formula  space group  system  theory  calculated smallest direct gap [eV]  experiment
MgZn2O3  Cm  Cm order with 44% unlike pairs  LDA  1.565  MgZn2O3 (alloy, P63mc): band gap 3.99 eV (film, optical transmission)